compound	space group	experiment	method	remark	top zone-centre optical mode [cm⁻¹]
Tl4SiS4	Cc	-	HSEsol	without LO-TO splitting	522
MgTiMoO₆	R3, #146	-	r2SCANh	without LO-TO splitting	938
CsHgBSe₃	Cmcm, #63	-	HSEsol	without LO-TO splitting	809
strontium bromate (Sr(BrO₃)₂)	P2₁, #4	-	DFT-r2SCAN	without LO-TO splitting	838
lutetium pyrogermanate (Lu₂Ge₂O₇)	C2/m, #12	-	r2SCANh	without LO-TO splitting	1003
CaAlO(BO₃)	Cccm, #66	-	DFT-r2SCAN	without LO-TO splitting	1393
lithium carbodiimide (Li₂CN₂)	I4/mmm, #139	highest zone-centre phonon = 2035 cm⁻¹ (powder, diffuse-reflectance FTIR)	DFT-r2SCAN	without LO-TO splitting	2061
Al₄Si₃N₈	P3m1, #156	-	DFT-r2SCAN	without LO-TO splitting	1001
CsRbHfWB₂O₉	C2, #5	-	DFT-r2SCAN	without LO-TO splitting	1363
Tl₂BiInSe₄	R3̄m, #166	-	DFT-r2SCAN	without LO-TO splitting	184
Mg2Ti3O8	C2/m	-	r2SCANh	without LO-TO splitting	733
TiTaO₃N	P2₁/c, #14	-	r2SCANh	without LO-TO splitting	839
β-FeB₄O₇	-	-	r2SCAN+U	without LO-TO splitting	1189
LiNbWO₆	P1, #1	-	r2SCANh	without LO-TO splitting	892
RbGdHf₂O₆	Cmc2₁, #36	-	DFT-r2SCAN	without LO-TO splitting	796
OsGaAl	Fdd2	-	HSEsol	without LO-TO splitting	413
Nb₃V₅O₂₀	P1, #1	-	r2SCAN+U	without LO-TO splitting	1030
RhVO4	I41md	-	r2SCAN+U	without LO-TO splitting	802
RbTe₂O₆	C2/m, #12	-	DFT-r2SCAN	without LO-TO splitting	819
Ga₂Al₂SnO₈	C2/m, #12	-	DFT-r2SCAN	without LO-TO splitting	806
Rb₃ReO₅	P4̄2₁m, #113	-	r2SCAN0	without LO-TO splitting	940
Mg₃MoO₆	R3, #146	-	DFT-HSE06	without LO-TO splitting	820
orthorhombic calcium bismuth titanate	-	-	DFT-HSE06	without LO-TO splitting	868
LiNbO₂F₂	P2₁, #4	-	r2SCANh	without LO-TO splitting	927